Computed values

When ZrCl4 (P2/c) is measured, the volume is 27.82 Å³/atom (diffraction). Within rVV10, ZrCl₄ [P2/c] is found to have an atomic volume of 27 Å³/atom.
Ba₆Al₄(B₆O₁₃)(B₆O₁₄)(BO₃)₂ [P-1] (geometry: r2SCAN) was studied in PBE0, where its calculated band gap Eg equals 7.0 eV.
Measurements on LiEuPSe4 (Ama2) find a = 10.559, b = 10.415, c = 6.492 Å (crystal structure refinement, on the paper's own axes). LiEuPSe₄ [Ama2] was studied in PBE0, where its a-axis length equals 9.825 Å, its b lattice parameter equals 9.967 Å and its length of lattice vector c equals 7.589 Å.
Experimentally, Ca3Cr2Si3O12 (Ia-3d) has a C44 of 84 GPa (uvarovite, garnet, single crystal, 298 K). uvarovite (Ca₃Cr₂Si₃O₁₂) was studied in AM05, where its c33 equals 286 GPa, its c44 equals 78.9 GPa and its c66 equals 78.9 GPa.